{"compound": "orthorhombic La2CdSn", "space_group": "Amm2, no. 38", "method": "PET-OMat-S (machine-learned potential)", "enthalpy of formation [eV atom⁻¹]": -0.6}
{"compound": "TiTa2NbO8", "space_group": "Immm", "method": "DFT (LDA)", "remark": "doubtful: it includes the strain energy of another functional's geometry", "enthalpy of formation [eV atom⁻¹]": -3.1}
{"compound": "ScInGa2O6", "space_group": "R3", "method": "DFT-PBE", "remark": "doubtful: it includes the strain energy of another functional's geometry", "enthalpy of formation [eV atom⁻¹]": -2.1}
{"compound": "monoclinic CSi9", "space_group": "Cm, no. 8", "method": "PET-OMat-S (machine-learned potential)", "enthalpy of formation [eV atom⁻¹]": 0.1}
{"compound": "tetragonal KNaTa2O6", "space_group": "P4/mmm, no. 123", "method": "DFT-PBE", "enthalpy of formation [eV atom⁻¹]": -2.7}
{"compound": "ThIr5", "space_group": "P6/mmm", "method": "MACE-MPA-0 (machine-learned potential)", "enthalpy of formation [eV atom⁻¹]": -0.4}
{"compound": "orthorhombic Ba8Bi2AsP", "space_group": "Amm2, no. 38", "method": "PBEsol+D3(BJ)", "remark": "doubtful: it includes the strain energy of another functional's geometry", "enthalpy of formation [eV atom⁻¹]": -0.8}
{"compound": "orthorhombic ordered Zr0.5Ti0.5Si", "space_group": "Pmmm, no. 47", "method": "DFT-PBE", "enthalpy of formation [eV atom⁻¹]": -0.5}
{"compound": "trigonal MgCd4ZnS6", "space_group": "P3m1, no. 156", "method": "vdW-DF2", "remark": "doubtful: it includes the strain energy of another functional's geometry", "enthalpy of formation [eV atom⁻¹]": -1.0}
{"compound": "tetragonal YSc2GaN4", "space_group": "I-4m2, no. 119", "method": "DFT-PBEsol", "enthalpy of formation [eV atom⁻¹]": -1.4}
{"compound": "orthorhombic ordered Hg0.8Cd0.2Te", "space_group": "Imm2, no. 44", "method": "MACE-MPA-0+D3(BJ) (machine-learned potential)", "enthalpy of formation [eV atom⁻¹]": -0.1}
{"compound": "Ga4InAs5", "space_group": "R3m", "method": "PET-OMAD-S (machine-learned potential)", "enthalpy of formation [eV atom⁻¹]": -0.3}
{"compound": "hexagonal Ti3AlC2", "space_group": "P63/mmc, no. 194", "method": "DFT (LDA)", "remark": "doubtful: it includes the strain energy of another functional's geometry", "enthalpy of formation [eV atom⁻¹]": -0.9}
{"compound": "rhombohedral KNbO3", "space_group": "R3m, no. 160", "system": "R3m before relaxation", "method": "SevenNet-0 (machine-learned potential)", "enthalpy of formation [eV atom⁻¹]": -2.5, "expt.": "KNbO3 (orthorhombic perovskite, Amm2): formation enthalpy -1336 kJ/mol (powder, 298 K, oxide melt solution calorimetry with thermochemical cycle)"}
{"compound": "trigonal VSnS2Se2", "space_group": "P3m1, no. 156", "method": "DFT (LDA)", "remark": "doubtful: it includes the strain energy of another functional's geometry", "enthalpy of formation [eV atom⁻¹]": -0.5}
{"compound": "tetragonal ordered In0.5Ga0.5P", "space_group": "P-4m2, no. 115", "method": "WC", "remark": "doubtful: it includes the strain energy of another functional's geometry", "enthalpy of formation [eV atom⁻¹]": -0.3}